DFT results

Mn3Sn (Pm-3m) | r2SCAN | highest magnetic moment on any atom: 4.07 μB | μ0M: 0.73 T | absolute spin polarisation at the Fermi level: 21 % | energy change from FM to the most stable non-FM ordering: -108 meV per magnetic atom [expt.: Mn3Sn (hexagonal, AB-stacked breathing kagome, P63/mmc): ordered moment 3 μB (for Mn, neutron diffraction)]
CeTm2O4 (C2/m) | r2SCAN+U (remark: 4f moments left out; the magnetic order is undecided) | highest magnetic moment on any atom: 0.94 μB | μ0M: 0.00 T
Ti2TaO6 (C2/m) | r2SCAN+U | highest magnetic moment on any atom: 0.34 μB | μ0M: 0.00 T | energy change from FM to the most stable non-FM ordering: -2 meV per magnetic atom
orthorhombic Cr₄Si₃ (Pna2₁) | r2SCAN | highest magnetic moment on any atom: 2.75 μB | μ0M: 0.03 T | absolute spin polarisation at the Fermi level: 17 % | energy change from FM to the most stable non-FM ordering: -76 meV per magnetic atom
cubic Hf₃Ti₄Fe₁₆In (P-43m) | r2SCAN | highest magnetic moment on any atom: 2.55 μB | μ0M: 1.01 T | absolute spin polarisation at the Fermi level: 2 %
BaFeSi4O10 (P4/ncc) | r2SCAN+U (remark: the magnetic order is undecided) | highest magnetic moment on any atom: 3.45 μB | μ0M: 0.20 T | energy change from FM to the most stable non-FM ordering: 0.0 meV per magnetic atom
trigonal AuCr₂SbO₄ (P3) | r2SCAN+U+rVV10 | highest magnetic moment on any atom: 2.41 μB | μ0M: 0.00 T | absolute spin polarisation at the Fermi level: 0.00 % | energy change from FM to the most stable non-FM ordering: -61 meV per magnetic atom
Mn3PdF8 (R-3) | HSE06 | highest magnetic moment on any atom: 4.30 μB | μ0M: 1.03 T | energy change from FM to the most stable non-FM ordering: -30 meV per magnetic atom
tetragonal Cr₃ZnB (I4/mmm) | r2SCAN | highest magnetic moment on any atom: 2.64 μB | μ0M: 0.00 T | absolute spin polarisation at the Fermi level: 0.00 %
V3Se5 (C2/m) | r2SCAN+rVV10 | highest magnetic moment on any atom: 1.74 μB | μ0M: 0.31 T | absolute spin polarisation at the Fermi level: 97 % | energy change from FM to the most stable non-FM ordering: 9 meV per magnetic atom
rhombohedral BaSr₅TiRu₃TaO₁₈ (R3) | r2SCAN | highest magnetic moment on any atom: 1.47 μB | μ0M: 0.00 T | energy change from FM to the most stable non-FM ordering: -41.8 meV per magnetic atom
TlNiInI6 (P-1) | r2SCAN+U | highest magnetic moment on any atom: 1.52 μB | μ0M: 0.00 T | energy change from FM to the most stable non-FM ordering: -1 meV per magnetic atom
monoclinic FeRhO₂(SO₄) (Pm) | r2SCAN+U+rVV10 (remark: the magnetic order is undecided) | highest magnetic moment on any atom: 3.83 μB | μ0M: 0.01 T | absolute spin polarisation at the Fermi level: 2 % | energy change from FM to the most stable non-FM ordering: -22 meV per magnetic atom
Cu2VS2 (P63/mmc) | r2SCAN+rVV10 | highest magnetic moment on any atom: 0.82 μB | μ0M: 0.00 T | absolute spin polarisation at the Fermi level: 0.00 % | energy change from FM to the most stable non-FM ordering: -25 meV per magnetic atom
Fe3S4 (Aem2) | r2SCAN+rVV10 | highest magnetic moment on any atom: 3.51 μB | μ0M: 0.00 T | absolute spin polarisation at the Fermi level: 0.00 % | energy change from FM to the most stable non-FM ordering: -249.6 meV per magnetic atom [expt.: Fe3S4 (Fd-3m): ordered moment 3 μB (for Fe, 10 K, neutron powder diffraction), net moment 0.534 μB/atom (at 5 K, from the saturation magnetisation, on a powder of microcrystals)]
rhombohedral Mn₄Si₃ (R-3) | r2SCAN | highest magnetic moment on any atom: 3.28 μB | μ0M: 1.35 T | absolute spin polarisation at the Fermi level: 4 % | energy change from FM to the most stable non-FM ordering: 53 meV per magnetic atom
tetragonal Mn₂CoSi (P4/nmm) | r2SCAN | highest magnetic moment on any atom: 3.27 μB | μ0M: 0.30 T | absolute spin polarisation at the Fermi level: 37 % | energy change from FM to the most stable non-FM ordering: -112 meV per magnetic atom
Na2Cu3O4 (C2/m) | HSE06 | highest magnetic moment on any atom: 0.69 μB | μ0M: 0.00 T | energy change from FM to the most stable non-FM ordering: -14 meV per magnetic atom
rhombohedral NaBiTiReO₆ (R3) | HSE06 | highest magnetic moment on any atom: 1.40 μB | μ0M: 0.00 T | energy change from FM to the most stable non-FM ordering: -46 meV per magnetic atom
orthorhombic CrP₂N₅ (Pbam) | r2SCAN+rVV10 | highest magnetic moment on any atom: 1.51 μB | μ0M: 0.14 T | absolute spin polarisation at the Fermi level: 100 % | energy change from FM to the most stable non-FM ordering: 30 meV per magnetic atom
monoclinic Sc₂VTe₄ (Cm) | r2SCAN+rVV10 | highest magnetic moment on any atom: 2.46 μB | μ0M: 0.00 T | energy change from FM to the most stable non-FM ordering: -25 meV per magnetic atom
FePtSi (Pnma) | r2SCAN | highest magnetic moment on any atom: 2.64 μB | μ0M: 0.00 T | absolute spin polarisation at the Fermi level: 0.00 % | energy change from FM to the most stable non-FM ordering: -17 meV per magnetic atom
tetragonal Na₉ZnFe₁₀Se₁₂S₈ (I-4) | r2SCAN+rVV10 | highest magnetic moment on any atom: 3.44 μB | μ0M: 0.01 T
monoclinic Ba₂FeCrO₅ (Cm) | r2SCAN+U | highest magnetic moment on any atom: 3.65 μB | μ0M: 0.00 T | energy change from FM to the most stable non-FM ordering: -121 meV per magnetic atom